Within PBEsol, the (110) surface plane of RuCoAl2 in P4/mmm, No. 123 (8.2-Å-thick slab) is found to have a density of electronic states g(E) within roughly 0.2 eV on either side of the Fermi level of 1.001 states/eV per atom.

A two-dimensional crystal of HfSnS4 in P2/m, No. 10 (thickness of 2 layers) was studied in HSEsol, where its electron affinity equals 6.2 eV.

Within r2SCAN, fcc Cu is found to have a density of electronic states g(E) within roughly 0.4 eV on either side of the Fermi level of 0.299 states/eV per atom.

Within r2SCAN, the (100) surface plane of GeSiO4 in P-421m, No. 113 (8.7-Å-thick slab) is found to have a calculated min. direct gap of 3.460 eV.

Within PBEsol, Y2GaAlN4 in Cm, No. 8 is found to have an effective mass of electrons of 0.20 mₑ.

A neutral Mo-on-Nb antisite (site 2 of 2) in NbMoN2 in P3m1 (32-atom cell, from the pure elements) was studied in optB88-vdW (remark: doubtful: it includes the strain energy of another functional's geometry), where its defect formation enthalpy ΔHf equals 1.1 eV.

Within PBEsol, Ge2SSe in Pmc21 is found to have a calculated min. direct gap of 1.016 eV. In experiments on Ge2SSe (alloy, Pnma), the smallest direct gap is 1.38 eV (polarised absorption and photoreflectance).

Within RPBE+D3, a Hg substitutional on In (site 1 of 2) in In3Ga2AlP6 in P1, No. 1 (sublattice concentration 1/9) is found to have a calculated max. energy gap near EF of 1.248 eV and a calculated energy separation between the highest filled and lowest empty states of 0.000 eV.